{"compound": "TaSn₃S₈", "space_group": "P3̄m1, trigonal", "system": "-1.5% biaxial strain in the (0001) plane", "method": "r2SCAN+D3(BJ)", "DOS within ~0.4 eV of EF [states/eV per atom]": 0.158, "strain-induced change in total energy [meV atom⁻¹]": 5.770, "average in-plane stress (σxx + σyy)/2 (tensile > 0) [GPa]": -2.840}
{"compound": "Mn₅Pt₄Au", "space_group": "P4/mmm, tetragonal", "system": "spins ferromagnetic", "method": "PBEsol", "DOS within ~0.4 eV of EF [states/eV per atom]": 0.624, "electron spin polarization in an energy window around EF [%]": -19.15, "largest atomic spin magnetic moment [μ_B]": 3.875}
{"compound": "Cu₅AuAg₂In₆Sn₂", "space_group": "Fmm2, orthorhombic", "method": "r2SCAN-L", "remark": "doubtful", "DOS within ~0.4 eV of EF [states/eV per atom]": 0.309}
{"compound": "MgCoNi₃O₈", "space_group": "R3̄m, rhombohedral", "method": "r2SCAN", "DOS within ~0.4 eV of EF [states/eV per atom]": 0.658}
{"compound": "Y₄Si₅Ge₃", "space_group": "C2, monoclinic", "method": "PBEsol", "DOS within ~0.4 eV of EF [states/eV per atom]": 0.376}
{"compound": "Hf3Ta5N8", "space_group": "Amm2", "method": "rVV10", "DOS within ~0.4 eV of EF [states/eV per atom]": 0.330}
{"compound": "gamma-Ti₃O₅", "system": "+4.5% shear strain between [010] and [100]", "method": "r2SCAN", "remark": "doubtful: the average over energy may be far from the value at the Fermi level itself, and can even change the other way", "DOS within ~0.4 eV of EF [states/eV per atom]": 0.677}
{"compound": "CrPt", "space_group": "Pmma", "system": "-2% biaxial strain in the (001) plane", "method": "PBEsol", "DOS within ~0.4 eV of EF [states/eV per atom]": 0.807, "largest atomic spin magnetic moment [μ_B]": 1.248, "strain-induced change in total energy [meV atom⁻¹]": 17.77, "average in-plane stress (σxx + σyy)/2 (tensile > 0) [GPa]": -11.19, "expt.": "unstrained CrPt (P4/mmm): ordered moment 2.24 μB (for Cr, neutron diffraction)"}
{"compound": "Y₂Pt₁₀Zn₃Ga", "space_group": "Amm2, orthorhombic", "method": "PBEsol", "DOS within ~0.4 eV of EF [states/eV per atom]": 0.387}
{"compound": "Nb₄Ti₄Ru₄Al₃Ga", "space_group": "P4̄3m, cubic", "method": "MS-PBEl", "DOS within ~0.4 eV of EF [states/eV per atom]": 0.693, "electron spin polarization in an energy window around EF [%]": 75.44, "largest atomic spin magnetic moment [μ_B]": 1.197}
{"compound": "Sc₄IrCu₃", "space_group": "P4/mmm, tetragonal", "method": "r2SCAN", "DOS within ~0.4 eV of EF [states/eV per atom]": 0.639}
{"compound": "U₂RhCd₈", "space_group": "P4/mmm, tetragonal", "method": "rVV10", "DOS within ~0.4 eV of EF [states/eV per atom]": 1.284}
{"compound": "Pd₈InSn₂", "space_group": "C2/m, monoclinic", "system": "on the lattice of Au8InSn2", "method": "r2SCAN", "DOS within ~0.4 eV of EF [states/eV per atom]": 0.446, "shear modulus (VRH average) [GPa]": 15.87, "Hill Young's modulus EH [GPa]": 42.13, "polycrystalline Poisson's ratio ν (Hill average)": 0.328, "isotropic aggregate VP [km s⁻¹]": 2.554, "vt (polycrystal) [km s⁻¹]": 1.294}
{"compound": "SnSeTe", "space_group": "P1, triclinic", "system": "on the lattice of WSeTe", "method": "r2SCAN+D3(BJ)", "DOS within ~0.4 eV of EF [states/eV per atom]": 0.388}
{"compound": "Cd3W2N6", "space_group": "I4/mmm", "method": "PBEsol", "DOS within ~0.4 eV of EF [states/eV per atom]": 0.144}
{"compound": "MnNiZn6", "space_group": "I4/mmm", "system": "at 6 GPa", "method": "r2SCAN+rVV10", "DOS within ~0.4 eV of EF [states/eV per atom]": 0.322, "largest atomic spin magnetic moment [μ_B]": 3.239}